Benchmark for Rb2Cr2O7 (C2/c)

Volume: experiment: 17.69 Å³/atom (diffraction) | calculated: LDA 16.06 Å³/atom; PET-OMat-S (machine-learned potential) 19.37 Å³/atom; r2SCAN+rVV10 16.96 Å³/atom; r2SCAN 17.76 Å³/atom